Computed values

triclinic IrPd2Ge4 (P-1), +2% [001] uniaxial strain, lateral dimensions fixed
functional: DFT (PBEsol)
remark: doubtful: it relaxed to a cell whose proportions differ from the given one's by over 8%
N(E) within ~0.2 eV of EF: 0.307 states/eV per atom
strain energy per atom: 5.176 meV per atom
uniaxial stress (tension positive): 5.170 GPa

tetragonal LiNaAl2Se4 (I-42m)
functional: PET-MAD-S 1.6 (machine-learned potential)
bulk elastic modulus: 39 GPa

hexagonal Sr3PtIn3Sn2 (P-62m), uniaxial [0001] strain of -1%
functional: PET-OMat-S (machine-learned potential)
volume per atom: 28.5 Å^3/atom

trigonal MnRe2O8 (P-3m1), (0001) biaxial strain, ε∥ = +1.5%, ε⊥ = 0
functional: HSE06 hybrid DFT
remark: not the ground state
maximum local spin moment: 4.391 μB

orthorhombic Pb3SnS4 (Cmmm), at the lattice parameters of Pb3SnSe4
functional: DFT (PBEsol)
G_Hill: 27.54 GPa
E_Hill: 66.67 GPa
VRH Poisson's ratio: 0.211
speed of sound (longitudinal, polycrystalline): 3.408 km/s
transverse sound velocity vt of the polycrystalline aggregate: 2.063 km/s
Debye temperature from elastic constants: 223.9 K

orthorhombic Y3Co3In (Cmcm)
functional: DFT (PBEsol)
bulk elastic modulus: 94 GPa

tetragonal Mg4Sb2N (I4/mmm)
functional: LAK
N(E) within ~0.2 eV of EF: 0.383 states/eV per atom

CrMnAs2 (Pmn21), +1% biaxial strain in the (100) plane
functional: HSE06 hybrid DFT
remark: doubtful: it relaxed to a cell whose proportions differ from the given one's by over 8%
N(E) within ~0.2 eV of EF: 0.247 states/eV per atom
spin polarization near the Fermi level: 90.02 %
maximum local spin moment: 4.171 μB
strain energy per atom: 1.742 meV per atom
⟨σ∥⟩ (tension positive): 1.523 GPa

NiAs-type TiTe (P63/mmc)
functional: DFT (PBEsol)
volume per atom: 20.4 Å^3/atom
expt.: volume = 20.34 Å³/atom (diffraction)

trigonal Mg4PbSiO8 (P3m1)
functional: MACE-MPA-0+D3(BJ) (machine-learned potential)
formation energy: -2.47 eV atom⁻¹

orthorhombic OsP4 (C2221)
functional: HSE06 hybrid DFT
conduction-band effective mass: 0.33 m_0

PtNb2Se6 (C2/m), at 2 GPa
functional: rev-vdW-DF2
volume per atom: 21.0 Å^3/atom